formula; symmetry; measured; theory; remark; result
Ni3B; Pnma; a = 5.227, b = 6.613, c = 4.39 Å (powder XRD, on the paper's own axes); revTPSS; -; "cell length a 5.122 Å; b-axis lattice constant 6.524 Å; lattice parameter c 4.320 Å"
SrZrO3; Pnma; a = 4.101 Å (perovskite, on the paper's own axes); revTPSS; -; "cell length a 5.850 Å; b-axis lattice constant 8.223 Å; lattice parameter c 5.804 Å"
C15 NbCr2; Fd-3m; a = 6.974 Å (diffraction); MS2; -; cell length a 6.897 Å
B2 TiOs; Pm-3m; a = 3.081 Å (B2); rVV10; -; cell length a 3.115 Å
LiCa3OsO6; R-3c; a = 9.274, c = 10.78 Å (290 K, diffraction); r2SCAN+D3; -; "cell length a 9.212 Å; lattice parameter c 10.698 Å"
half-Heusler LiZnP; -; a = 5.78 Å (antifluorite type); optB86b-vdW; -; cell length a 5.716 Å
CsMnBr3; P63/mmc; a = 7.618 Å (CsNiCl3 type); HSEsol; -; "cell length a 7.602 Å; lattice parameter c 6.413 Å"
HfAg; P4/nmm; -; r2SCANh; -; "cell length a 3.426 Å; lattice parameter c 6.596 Å"
rhombohedral AgTaO3; R3c; a = 5.528, c = 13.716 Å (trigonal); BLYP; -; "cell length a 5.636 Å; lattice parameter c 14.084 Å"
cotunnite-type SnCl2; Pnma; a = 7.793, b = 4.43, c = 9.207 Å (diffraction, on the paper's own axes); DFT-LDA; -; "cell length a 7.476 Å; b-axis lattice constant 4.286 Å; lattice parameter c 8.936 Å"
Na2Be4(B2O5)(BO3)2; P1; -; r2SCAN0; -; "cell length a 8.782 Å; b-axis lattice constant 12.677 Å; lattice parameter c 15.138 Å; interaxial angle alpha 90.00 deg; interaxial angle β 89.98 deg; unit-cell parameter γ 69.65 deg"
Ba3Ta2Se9; P21/c; a = 7.358, b = 12.374, c = 17.593 Å (monoclinic Ba3TM2Se9 type, 273 K, single-crystal XRD, on the paper's own axes); MS2; -; "cell length a 7.363 Å; b-axis lattice constant 12.541 Å; lattice parameter c 17.668 Å; interaxial angle β 97.16 deg"
HfRh3; Pm-3m; a = 3.916 Å (Cu3Au type); DFT (PBE); -; cell length a 3.946 Å
rocksalt AgCl; -; a = 5.549 Å (298 K); r2SCAN+rVV10; -; cell length a 5.499 Å
LaTe3; Cmcm; a = 4.392, b = 26.245, c = 4.417 Å (powder XRD, on the paper's own axes); SCAN; -; "cell length a 4.396 Å; b-axis lattice constant 27.224 Å; lattice parameter c 4.396 Å"
γ-CsPbI3; Pnma; a = 10.455, b = 4.801, c = 17.773 Å (powder X-ray diffraction, on the paper's own axes); vdW-DF3-opt2; it relaxed far from the starting structure; "cell length a 9.144 Å; b-axis lattice constant 12.468 Å; lattice parameter c 8.096 Å"
Co2MnSn; Fm-3m; a = 6.003 Å (Cu2MnAl type); rev-vdW-DF2; -; cell length a 5.947 Å
Na6Si3OS8; P21/c; -; DFT (PBE); -; "cell length a 6.886 Å; b-axis lattice constant 14.499 Å; lattice parameter c 17.702 Å; interaxial angle β 111.35 deg"
Ba3InS4Cl; I4/mcm; a = 8.361, c = 14.381 Å (296 K, diffraction); PBE0; -; "cell length a 8.401 Å; lattice parameter c 14.454 Å"
NdPO4; P21/c; b = 6.95 Å (diffraction, on the paper's own axes); HSE06 hybrid DFT; -; "cell length a 6.408 Å; b-axis lattice constant 6.990 Å; lattice parameter c 8.140 Å; interaxial angle β 125.89 deg"
tetragonal TiBe12; -; a = 7.376, c = 4.2 Å (powder, 303 K, X-ray diffraction); optB86b-vdW; -; "cell length a 7.318 Å; lattice parameter c 4.136 Å"
SbO2; Pna21; a = 5.456, b = 4.814, c = 11.787 Å (diffraction, on the paper's own axes); r2SCAN meta-GGA; -; "cell length a 5.452 Å; b-axis lattice constant 4.832 Å; lattice parameter c 11.839 Å"
rhombohedral perovskite CsGeCl3; -; -; AM05; -; "cell length a 7.731 Å; lattice parameter c 9.618 Å"
fluorite-type HgF2; -; a = 5.54 Å (fluorite type); BEEF-vdW; -; cell length a 5.699 Å